Compound, Symmetry, System, Functional, Remark, Theoretical band-gap energy [eV], lab value
Sc3AsS2, P-3m1, -, PBEsol, -, 0.00, -
rhombohedral Ba₃PtAu₂P₃, R32, -, HSE06, -, 0.00, -
In2GaBAs4, Pmm2, -, r2SCAN, -, 0.16, -
triclinic Ag₂CdZn₃Ga₂S₈, P1, -, LDA, -, 1.29, -
triclinic H₂InIBr₄, P1, -, evGW0@r2SCAN, -, 5.23, -
monoclinic Li₂Ba₂ZrS₅, C2/m, -1% biaxial strain in the (001) plane, DSH, -, 2.49, -
tetragonal TiNi₂P₂, I4/mmm, on the lattice of ScNi2P2, HSE06, -, 0.00, -
hexagonal Mn₂Ge, P6₃/mmc, "+1% biaxial strain in the (0001) plane, other dimensions held", PBEsol, -, 0.00, -
AlB2-type TaB2, P6/mmm, "+2.4% biaxial strain in the (10-10) plane, other dimensions held", HSE06, -, 0.00, "unstrained TaB2 (P6/mmm): band gap = 0 eV (metallic, no gap)"
tetragonal Sc₂CuAuC, P4/mmm, at 4 GPa, r2SCAN, -, 0.00, -
rhombohedral Ba₂MgPd, R3m, -, r2SCAN, -, 0.00, -
tetragonal Al₃P₂Bi, P4̄m2, on the lattice of Al3P2Sb, r2SCAN, -, 0.36, -
HgZn3S3Te, R3m, +0.8% uniaxial strain along [1-100], r2SCANh+SOC, "doubtful: the k-points may have missed a band edge, or a crossing of bands", 0.15, -
rhombohedral Cd₂Mg₅O₇, R3m, -, r2SCAN, -, 0.70, -
tetragonal gallium phosphate (GaPO₄), I4̄, -, HISS, -, 7.84, GaPO4 (P3121): band gap = 7.1 eV
tetragonal CZTS (Cu₂ZnSnS₄), I4̄, +1% uniaxial strain along [001], HSE06, -, 1.44, -
orthorhombic Sn₂PbSi₅, Cmm2, -, r2SCAN, -, 0.00, -
monoclinic Cd₂Hg₂Se₃Te, Pm, -, B3PW91, "doubtful: the run may have ended in a false, metastable or unconverged electronic or spin state", 0.37, -
monoclinic YLuNb₂O₈, C2, -, HSE06, -, 5.29, -
cubic ScAu₅, F4̄3m, -, HSE06, -, 0.00, -
tetragonal AlNb₂W₃, P4/mmm, -, HISS, -, 0.00, -
monoclinic Mo₂PtS₆, C2/m, on the lattice of Sn2PtS6, r2SCAN+rVV10, -, 0.00, -
tetragonal LiZn₂ScSe₄, I4̄2m, at 1 GPa, HSE06, -, 3.24, -
RuPt3, Pm-3m, -, HSE06, -, 0.00, -